Simulation summary

1. Zr2VC in P63/mmc, (11-20) surface, 4.8 Å film: r2SCAN+D3(BJ)-ATM (remark: doubtful) net moment 0.06 μB/atom
2. Hf$_{5}$C$_{3}$Sn$_{2}$ in C2/m, monoclinic, neutral point defect Va$_{Hf}$ (site 3 of 3), 30-atom cell, from the pure elements: r²SCAN defect formation energy 4.54 eV
3. MnIrPt$_{2}$ in P4/mmm, tetragonal, point defect Cu$_{Ir}$, 1 in 8: GGA-PBEsol lattice constant a 3.817 Å, lattice constant c 3.865 Å, mean distance from the doped site to its 12 nearest neighbours 2.704 Å, change in volume per atom -0.358 %
4. ZrMnFeP2 in I-4m2: HSE density of states within about 0.4 eV of the Fermi level 0.329 states/eV per atom
5. TiMo3STe7 in Pm, Br substituting for Te (site 1 of 7), 1 in 14: rVV10 lattice constant a 6.223 Å, lattice constant b 3.571 Å, lattice constant c 13.80 Å, mean distance from the doped site to its 3 nearest neighbours 2.652 Å, change in volume per atom -1.812 %
6. BaPdSn$_{3}$ in I4mm, tetragonal, (100) slab, 9.8 Å film: GGA-PBEsol surface energy 0.71 J/m2
7. Ti3Ta2C4 in C2/m, (001) surface, 6.5 Å film: r²SCAN mean distance to the nearest neighbour 2.082 Å, distance between the film's outermost nuclei 4.910 Å, shortest distance between two atoms 2.037 Å
8. InAl$_{2}$As$_{2}$Sb in Pm, monoclinic, point defect Ga$_{In}$ (next to 3 As and 1 Sb), 1 in 4: HSE (remark: doubtful: it includes the strain energy of another functional's geometry) substitution energy -0.20 eV
9. Ca$_{2}$LaBiO$_{6}$ in R-3, rhombohedral, (11-20) slab, 6.0 Å film: r²SCAN surface energy 1.02 J/m2
10. Ti$_{3}$RhCo$_{2}$Ir$_{6}$ in P2/m, monoclinic: PET-OMat-S (machine-learned potential) bulk modulus 252 GPa
11. TiNbSi in P-62m, hexagonal, (10-10) slab, 17.6 Å film: mBEEF work function 4.12 eV
12. VMo4 in R-3m, (0001) surface, 13.4 Å film: mBEEF (remark: doubtful: it includes the strain energy of another functional's geometry) surface energy 3.20 J/m2
13. Mg$_{5}$Sc$_{4}$ in I4/mmm, tetragonal, neutral point defect Sc$_{Mg}$ (next to 8 Mg and 4 Sc), 27-atom cell, Sc-rich: PET-OMat-S (machine-learned potential) defect formation energy 0.53 eV
14. AlInCu in Ima2, orthorhombic: GGA-PBEsol (remark: doubtful: two programs disagree under PBEsol) refractive index at 589 nm 2.591
15. Bi2O2Se in C2/c, (100) surface, 16.5 Å film: HISS+SOC (remark: doubtful: it includes the strain energy of another functional's geometry) surface energy 0.11 J/m2
16. Ga$_{2}$Al$_{2}$P$_{3}$As in P3m1, trigonal, neutral point defect Va$_{Al}$ (next to 4 P), 32-atom cell, from the pure elements: PET-OMat-S (machine-learned potential) defect formation energy 4.65 eV
17. lead sulfide (PbS) in P2$_{1}$/m, monoclinic, (010) slab, 4.0 Å film: WC ionization energy 4.68 eV; vs experimental value: PbS (Fm-3m): ionisation energy = 5 eV (photoemission threshold)
18. Ag$_{3}$Cu in P-6m2, hexagonal, (11-20) slab, 4.2 Å film: HSE calculated band gap 0.00 eV
19. CoNi in C2/m, monoclinic: vdW-DF-cx net moment 1.14 μB/atom; vs experimental value: CoNi (alloy, Fm-3m): saturation moment per atom = 1.235 μB (magnetic induction)
20. Ga3AlN4 in I-42m: r²SCAN lattice constant a 4.472 Å, lattice constant c 8.936 Å
21. Mg$_{2}$GeSi$_{2}$O$_{8}$ in C2/m, monoclinic, (001) slab, 15.2 Å film: r²SCAN electron affinity 3.74 eV
22. AuTeSe in P2/c, monoclinic: HSE density of states within about 0.4 eV of the Fermi level 0.183 states/eV per atom
23. 2H-tantalum disulfide in P6$_{3}$/mmc, hexagonal, point defect Hf$_{Ta}$, 7.14% Hf: r2SCAN+rVV10 (remark: doubtful: the cells may differ in a second way, such as a distortion that only some of them made, so their differences needn't come from the stated change) density of states within about 0.4 eV of the Fermi level 0.555 states/eV per atom
24. CdSn3Se4 in P4/mmm: HSE density of states within about 0.2 eV of the Fermi level 0.047 states/eV per atom